stannite HgCu2GeS4 in I-42m, tetragonal, +1.5% uniaxial strain along [110] | DFT (r2SCAN) | a-axis lattice constant: 5.552 Å | lattice constant c: 10.38 Å | D_calc: 5.484 g/cc | average nearest-neighbour interatomic distance: 2.307 Å | d_min(Ge–first shell): 2.253 Å | longest Ge bond length in the first coordination shell: 2.257 Å [measured: unstrained HgCu2GeS4 (low-temperature tetragonal, I-42m): density 5.5339 g/cm³ (calculated from X-ray cell); unstrained HgCu2GeS4 (I-42m): a = 5.49 Å]
SnSi3Ge4 in Amm2, -3% biaxial strain in the (010) plane | DFT (PBEsol) | atomic volume: 22.8 Å³/atom
KI, ultrathin sheet, on the lattice of TlI | DFT (r2SCAN) | average nearest-neighbour interatomic distance: 3.512 Å | thickness between the outermost atoms: 3.662 Å | mean bond length between the K site and its 5 nearest neighbours: 3.514 Å
orthorhombic HgCdPBr in Pmm2, orthorhombic, +1% uniaxial strain along [010] | DFT (PBEsol) | computed Eg^dir: 1.034 eV
SbGaSe2Te in R3m | optB88-vdW (remark: doubtful: it includes the strain energy of another functional's geometry) | ΔEf: -0.22 eV/atom
hexagonal Bi2Cd in P6/mmm, hexagonal | PBE+SOC | D(E) averaged from about 0.2 eV below to about 0.2 eV above EF: 0.639 states/eV per atom | ⟨vF⟩: 7.356 10⁵ m/s
wurtzite ZnO, +3% biaxial strain in the (0001) plane | B3LYP | computed band gap: 2.88 eV [measured: unstrained ZnO (P63mc): band gap 3.2 eV (300 K)]
tetragonal Sr2AsF in P4/mmm, tetragonal | SevenNet-l3i5 (machine-learned potential) | G_VRH: 21.33 GPa | VRH-averaged elastic modulus E: 54.57 GPa | elastic stiffness constant C11: 75.64 GPa | elastic stiffness constant C12: 36.81 GPa | elastic stiffness constant C13: 16.77 GPa | elastic stiffness constant C33: 80.15 GPa